DFT results

rock-salt TiC in Fm-3m / DFT-LDA (remark: without LO-TO splitting) / highest-frequency Γ mode without LO–TO splitting: 552 1/cm
diopside (CaMgSi2O6) in C2/c / revTPSS / calculated min. direct gap: 5.047 eV
rhombohedral yttrium orthoaluminate in R-3, +1.5% (0001) biaxial strain, out-of-plane dimension fixed / DFT (PBEsol) / calculated min. direct gap: 4.752 eV
Nb2CrSe4 in C2/m, -1% uniaxial strain along [100] / BLYP (remark: doubtful) / cell volume per atom: 20.5 A^3/atom; vs observed: unstrained Nb2CrSe4 (C2/m): volume 19.17 Å³/atom (diffraction)
orthorhombic KY2CuS4 in Cmcm, -0.5% (001) biaxial strain / DFT (PBEsol) / conduction-band effective mass: 0.71 m₀
orthorhombic titanium dioxide in Pnma, +1.5% (001) biaxial strain / DFT (PBE) / conduction-band effective mass: 0.93 m₀; vs observed: unstrained TiO2 (anatase, I41/amd): electron mass 1 m_e (single crystal)
monoclinic PtAgCu2 in C2/m / LDA (VWN) / electronic density of states near the Fermi level (within about 0.2 eV): 0.368 states/eV per atom / Fermi-surface average of vF: 7.052 10⁵ m/s
KFeCr2O8 in C2/m, +2% biaxial strain in the (001) plane, other dimensions held / DFT (PBE) (remark: doubtful) / conduction-band effective mass: 1.19 m₀
2H-silicon carbide, +3% (0001) biaxial strain / GFN1-xTB (tight binding) / elastic strain energy: 29.39 meV atom⁻¹ / average in-plane stress (σxx + σyy)/2 (tensile > 0): 13.18 GPa
monoclinic WMo6C7 in Cm, -2% (100) biaxial strain / DFT (PBE) / unit-cell edge length a: 7.670 Å / lattice constant b: 2.859 Å / cell length c: 12.94 Å / density: 9.879 g cm⁻³ / average nearest-neighbor distance ⟨dNN⟩: 2.153 Å / shortest W–neighbor distance in the first coordination shell: 2.154 Å
rhombohedral Zr5Al2C3 in R-3m, -1% (0001) biaxial strain / PET-MAD-S 1.6 (machine-learned potential) / cell volume per atom: 16.3 A^3/atom
cubic Pd2AuIn in Fm-3m / DFT-LDA / unit-cell edge length a: 6.341 Å / density: 13.67 g cm⁻³ / average nearest-neighbor distance ⟨dNN⟩: 2.746 Å / shortest In–neighbor distance in the first coordination shell: 2.746 Å / distance from In to its farthest first-shell neighbor: 2.746 Å
FeNiB2 in Amm2, +2% uniaxial strain along [010], other dimensions held / DFT (PBEsol) / net magnetic moment μ: 0.26 μ_B/atom
CsCl-type LiAg in Pm-3m, -1% axial strain in the [110] direction / r2SCAN+D4 / cell volume per atom: 15.3 A^3/atom; vs observed: unstrained LiAg (Pm-3m): volume 15.90 Å³/atom (diffraction)
Pt2Ge in P63/mmc / DFT (PBEsol) / unit-cell edge length a: 4.200 Å / cell length c: 6.011 Å / density: 16.74 g cm⁻³ / average nearest-neighbor distance ⟨dNN⟩: 2.567 Å / shortest Ge–neighbor distance in the first coordination shell: 2.425 Å / distance from Ge to its farthest first-shell neighbor: 2.425 Å
trigonal Pb7SiC8 in P3m1 / WC (remark: doubtful: it includes the strain energy of another functional's geometry) / formation energy from the elements: 1.40 eV per atom
orthorhombic GaAlNP in Pmc21, +1.5% (001) biaxial strain / revPBE+D3 / calculated min. direct gap: 0.397 eV
monoclinic TaVO5 in Pm, pressurized to 5 GPa / DFT (r2SCAN) / direction-averaged hole mass mh (harmonic mean): 1.766 m₀
tetragonal GeZnTe2 in I4/mcm / PET-OMAD-S (machine-learned potential) / cell volume per atom: 24.2 A^3/atom
cubic AuLiZn2 in Fm-3m, in the AuScZn2 lattice / vdW-DF-cx / bulk modulus: 57 GPa
TiCrC in P3m1 / MACE-MPA-0 (machine-learned potential) / Voigt–Reuss–Hill shear modulus: 85.01 GPa / Hill Young's modulus EH: 222.4 GPa / elastic stiffness coefficient c11: 324.7 GPa / elastic stiffness coefficient c12: 95.16 GPa / elastic stiffness coefficient c13: 146.2 GPa / elastic stiffness coefficient c33: 320.1 GPa
trigonal Pt4S3Se5 in P3m1, ordered, space group P3m1, 25% unlike pairs / rev-vdW-DF2 / electronic density of states near the Fermi level (within about 0.4 eV): 0.270 states/eV per atom
orthorhombic Ge3Si7 in Imm2 / PET-OMAD-S (machine-learned potential) / frequency of the lowest Γ-point optical mode (negative values denote imaginary frequencies): 82.54 1/cm
AgLaI4 in Pmc21, on the lattice of NaLaI4 / HSE06@PBE / calculated band gap Eg: 2.86 eV
cubic CrCo2Al in Fm-3m, +0.8% (001) biaxial strain / DFT (PBEsol) / electronic density of states near the Fermi level (within about 0.2 eV): 0.973 states/eV per atom / Fermi-surface average of vF: 1.250 10⁵ m/s / spin polarization near the Fermi level: 99.44 % / maximum atom-resolved spin moment: 1.504 μB / elastic strain energy: 1.069 meV atom⁻¹ / average in-plane stress (σxx + σyy)/2 (tensile > 0): 1.892 GPa
orthorhombic NbTi3Si2Ge2 in Pmm2, +1.6% (001) biaxial strain / DFT (r2SCAN) / distance from Si to its farthest first-shell neighbor: 2.985 Å / strain perpendicular to the (001) plane: -1.230 %
orthorhombic Si2GeO6 in C222, pressurized to 10 GPa / DFT (r2SCAN) (remark: doubtful) / direction-averaged hole mass mh (harmonic mean): 2.375 m₀
tetragonal NbSF2 in P4/mmm, -1.5% (001) biaxial strain / DFT (PBEsol) / electronic density of states near the Fermi level (within about 0.2 eV): 0.427 states/eV per atom / Fermi-surface average of vF: 5.307 10⁵ m/s / average in-plane stress (σxx + σyy)/2 (tensile > 0): -4.516 GPa
cubic Sr2TiSnO6 in Fm-3m / DFT (PBE) / unit-cell edge length a: 8.045 Å / density: 5.586 g cm⁻³ / average nearest-neighbor distance ⟨dNN⟩: 2.151 Å / shortest O–neighbor distance in the first coordination shell: 1.966 Å / distance from O to its farthest first-shell neighbor: 2.056 Å
monoclinic GeSi2N4 in P21/m, -3% (001) biaxial strain / GFN1-xTB (tight binding) / elastic strain energy: 20.76 meV atom⁻¹ / average in-plane stress (σxx + σyy)/2 (tensile > 0): -9.643 GPa
Sn4Ge3 in C2/m / DFT (PBE) / electronic density of states near the Fermi level (within about 0.2 eV): 0.468 states/eV per atom
trigonal Ga5AlAs6 in P3m1 / DFT (PBEsol) / direction-averaged hole mass mh (harmonic mean): 0.105 m₀